Computed values

PBE gives BaSrTiRuO6 (P4mm, No. 99) (remark: doubtful) a spin polarisation of the electronic states near the Fermi level of 9.53 % and a max. atomic spin moment ms of 0.216 μ_B.
As measured, unstrained FeI2 (P-3m1) has an ordered moment of 3.7 μB (for Fe). PBE+D3(BJ) gives iron(II) iodide (P4/mmm, No. 123) (lattice fixed to that of CuI2) a spin polarisation of the electronic states near the Fermi level of -86.20 % and a max. atomic spin moment ms of 3.003 μ_B.
PBEsol gives ordered Co2Si0.75Ge0.25 (Pm, No. 6) a spin polarisation of the electronic states near the Fermi level of -6.36 % and a max. atomic spin moment ms of 0.326 μ_B.
PBE predicts that HfNi5 (F-43m) (-1.5% uniaxial strain along [110]) (remark: doubtful) has a spin polarisation of the electronic states near the Fermi level of -14.92 % and a max. atomic spin moment ms of 0.184 μ_B.
PBE predicts that Sr2RuSnO6 (P4/mmm, No. 123) (at p = 2 GPa) (remark: not the ground state; doubtful) has a spin polarisation of the electronic states near the Fermi level of -21.46 % and a max. atomic spin moment ms of 1.273 μ_B.
LDA predicts that BaSrRu2O6 (Imm2, No. 44) ((001) in-plane biaxial strain of -2%) has a spin polarisation of the electronic states near the Fermi level of 4.09 %, a max. atomic spin moment ms of 0.368 μ_B and an average of the two in-plane principal stresses (tension taken as positive) of -6.487 GPa.
LAK predicts that CoTi (Pm-3m) (on the lattice of CoFe) (remark: doubtful) has a spin polarisation of the electronic states near the Fermi level of 68.66 %.
LDA gives Fe2CoPd3Ni2 (Pmmm, No. 47) ((100) in-plane biaxial strain of +3%) a spin polarisation of the electronic states near the Fermi level of -55.07 %, a max. atomic spin moment ms of 2.888 μ_B, a strain energy per atom of 15.92 meV per atom and an average of the two in-plane principal stresses (tension taken as positive) of 6.509 GPa.
PBEsol gives Co2CuAl2 (I4/mmm, No. 139) a spin polarisation of the electronic states near the Fermi level of -54.20 %, a max. atomic spin moment ms of 1.189 μ_B, a free-carrier plasma energy averaged over all directions of 4.787 eV, an in-plane Drude plasma frequency of 4.757 eV, an unscreened plasma frequency along c of 4.847 eV and a directionally averaged resistivity–mean free path product of 10.80 10⁻¹⁶ Ω m².
LAK predicts that Ru3Ga (P63/mmc) has a spin polarisation of the electronic states near the Fermi level of -23.68 % and a max. atomic spin moment ms of 0.961 μ_B.
PBEsol gives Ca2TiRuO6 (P4/mmm, No. 123) (remark: doubtful) a spin polarisation of the electronic states near the Fermi level of 24.56 % and a max. atomic spin moment ms of 0.487 μ_B.
PBE gives VHfCN (P4/mmm, No. 123) (biaxially strained by +2% in the (001) plane, cell otherwise fixed) (remark: doubtful) a spin polarisation of the electronic states near the Fermi level of 29.70 %, a max. atomic spin moment ms of 0.478 μ_B and a strain energy per atom of 15.21 meV per atom.
PBEsol gives CePd2Ga2 (P4/nmm) a spin polarisation of the electronic states near the Fermi level of 46.74 % and a max. atomic spin moment ms of 0.572 μ_B.
rSCAN predicts that Sr2FeNiO6 (P4/mmm, No. 123) ([001], [100] shear strain component = +3.38%) (remark: doubtful) has a spin polarisation of the electronic states near the Fermi level of 4.98 %.
PBEsol gives NbCrSe2 (P-6m2, No. 187) (biaxially strained by +2% in the (10-10) plane, cell otherwise fixed) (remark: not the ground state) a spin polarisation of the electronic states near the Fermi level of 36.25 % and an average of the two in-plane principal stresses (tension taken as positive) of 4.468 GPa.
PBE gives cubic perovskite barium ruthenate (Pm-3m, No. 221) (uniaxially strained by -1% along [111]) a spin polarisation of the electronic states near the Fermi level of -0.05 %.